## Ni8Ag5ZnIn16 (space group P3m1)
r2SCAN meta-GGA results
volume: 18.6 A^3/atom

## Ca₃CdPbS₅ (space group #8)
r2SCAN meta-GGA results
volume: 23.4 A^3/atom

## Ba₃Cu₂Ni (space group #63)
r2SCAN meta-GGA results
volume: 33.4 A^3/atom

## O₃RuSr (space group #63)
r2SCAN meta-GGA results
volume: 12.9 A^3/atom
measured: O3RuSr (Pnma): volume = 12.08 Å³/atom (diffraction)

## In₂Ni₂O₁₂Rh₂SnZn (space group #146)
r2SCAN meta-GGA results
volume: 11.0 A^3/atom

## N₂SrZr (space group #166), treated as non-magnetic
r2SCAN meta-GGA results
volume: 14.6 A^3/atom

## Mg₂Nb₃O₂₀Pb₄Sb (space group #8)
r2SCAN meta-GGA results
volume: 12.5 A^3/atom

## HfNaPd₆ (space group #123)
r2SCAN meta-GGA results
volume: 15.8 A^3/atom

## AlCu₂Te₃ (space group #36)
DFT (PBEsol) results
volume: 25.9 A^3/atom

## CF₂O₄S (space group #101)
r2SCAN+rVV10 results
volume: 13.9 A^3/atom

## B₄BiHf₃Hg (space group #156)
DFT (PBEsol) results
volume: 14.3 A^3/atom

## PtSc₂ (space group #62)
r2SCAN meta-GGA results
volume: 20.4 A^3/atom
measured: volume = 20.24 Å³/atom (diffraction)

## Be₂GeP₄Si (space group #82)
HSE06 hybrid DFT results
volume: 17.0 A^3/atom

## Ga₉Ir₆Y₂ (space group #191)
r2SCAN meta-GGA results
volume: 17.9 A^3/atom

## Mg21Al2O24 (space group C2/m)
r2SCAN meta-GGA results
volume: 9.3 A^3/atom

## Ag₂PdTi (space group #10)
r2SCAN meta-GGA results
volume: 16.4 A^3/atom